crystal  symmetry  system  theory  calculated energy band gap [eV]  observed
CoPdB2  Pmc21  on the lattice of CoNiB2  HSE06  0.0  -
C14H4F6N4  P-1  -  r2SCAN+D3(BJ)-ATM+SOC  2.3  -
PtRh2In6  P-3m1  -  HSE06  0.0  -
Ag2SnCl6  R-3  -  DD-PBE0  4.0  -
BiY2O2  I4/mmm  at 2.5 GPa  HLE17  0.0  BiY2O2 (I4/mmm) at ambient pressure: band gap 0 eV (a metal, no gap)
As3N5  C2/c  at 20 GPa  HSE12  3.2  -
MoCs3O3F3  R3  -  HSE06  5.7  -
LiTiCoSn  F-43m  -  optPBE-vdW  1.0  -
ZnBa3P2O  P4/mmm  at 4.5 GPa  HSE06  1.0  -
CuAu-ordered CuInS2  P-4m2  -  evGW0@r2SCAN  0.5  CuInS2 (I-42d): band gap 1.5 eV (optical absorption and thermoreflectance)
LaAgO3  Pm-3m  on the lattice of LaCuO3  r²SCAN  0.0  -
Pd6LaSb  P4/mmm  -  OFR2  0.0  -
AlCsAsH  P3m1  +2.4% biaxial strain in the (0001) plane  GW (G₀W₀@PBE)  2.3  -
Co3RuNb2  R-3m  -  rMS-RPBEl  0.0  -
Cu5W  P-62m  -  optB88-vdW  0.0  -
IrSnVS6  Cm  -  r2SCAN+D3(BJ)  0.3  -